Calculated properties

crystal; symmetry; system; theory; volume [Å³/atom]; experiment
Zn7S6Se; Imm2; biaxially strained by -1.5% in the (001) plane; LDA; 18.8; -
Ge4SiC3; P3m1; at 1.5 GPa; r2SCAN; 13.8; -
Ni6PbSb; P4/mmm; -; PBE; 13.4; -
Ni; Im-3m; -; EAM (force field); 11.0; Ni (Fm-3m): volume = 10.94 Å³/atom (diffraction)
B27 TiSi; -; uniaxial [001] strain of +1.6%; PBEsol; 14.6; -
Sn2GeSi; P-4m2; -; PBEsol; 27.7; -
Sb2RhCoO6; P4mm; -; rev-vdW-DF2; 11.8; -
SbGaN2; P3m1; -; PBE+D3(BJ); 15.6; -